DFT results

formula, symmetry, method, remark, mean atomic volume [Å³/atom], experiment
pyrite-type OsSe2, -, DFT-PBEsol, -, 17.4, volume 17.52 Å³/atom (diffraction)
MgZn2, Cmcm, DFT-PBEsol, -, 16.3, MgZn2 (P63/mmc): volume 16.23 Å³/atom (diffraction)
Sc2FeCoO6, #146, PET-OMat-S (machine-learned potential), -, 10.7, -
GdZn, #221, DFT-PBE, -, 23.5, volume 23.68 Å³/atom (diffraction)
NiFe, P4/nmm, EAM (force field), doubtful: it relaxed to a cell whose proportions differ from the given one's by over 8%, 10.7, NiFe (P4/mmm): volume 11.49 Å³/atom (diffraction)
ZrTiO4, #119, DFT-PBEsol, doubtful, 12.8, -
Sr2CuO4, #139, DFT (LDA), -, 12.4, -
NaCuCl2, #156, PET-OMAD-S+D3(BJ) (machine-learned potential), -, 21.8, -
Zn3STe2, P3m1, DFT-PBE, -, 26.1, -
Ge2BiSbTe5, #8, DFT-PBE, -, 33.1, -
WSSe, #164, PET-OMat-S+D3(BJ) (machine-learned potential), -, 18.8, -
SnGeSeTe, #99, PET-OMat-S (machine-learned potential), -, 28.7, -
B2 PtAl, Pm-3m, DFT (LDA), -, 14.1, -
Sn3Ge4C3, #8, DFT-PBEsol, -, 18.8, -
ScInAl4N6, #8, PET-OMAD-S+D3(BJ) (machine-learned potential), -, 11.5, -
Co2P, #62, DFT-PBEsol, -, 10.2, volume 10.92 Å³/atom (diffraction)
CdZnO2, #156, r2SCAN+rVV10, -, 13.8, -
Hf2TiN3, P-3m1, DFT-PBE, -, 11.0, -
W2Co3Mo3, #5, EAM (force field), -, 14.6, -
NbPt2Al3, Pmc21, DFT-PBE, -, 15.7, -
HfTiO4, I-4m2, PET-MAD-S 1.6 (machine-learned potential), -, 12.7, -
spinel CdGa2O4, -, GFN1-xTB (tight binding), -, 12.3, -
Ni8SnGeSi6, #38, WC, -, 12.3, -
In2PAs, #8, GFN1-xTB (tight binding), -, 27.2, -
antiperovskite Y3TlC, -, DFT-PBEsol, -, 22.9, -
In3GaN4, Pm, PET-OMAD-S (machine-learned potential), -, 14.4, -
SnSi3CGe3, #8, PET-OMAD-S (machine-learned potential), -, 19.3, -
δ′-NbN, #194, DFT-PBE, -, 10.8, volume 10.55 Å³/atom (diffraction)
WN, #186, MACE-MPA-0 (machine-learned potential), -, 12.0, WN (P-6m2): volume 10.23 Å³/atom (diffraction)
In2Ga2PAs2Sb, #25, MACE-MPA-0 (machine-learned potential), -, 27.3, -
W2S3Se, #12, r2SCAN+D3(BJ)-ATM, -, 18.9, -
SnGe4, C2/m, GFN1-xTB (tight binding), -, 25.7, -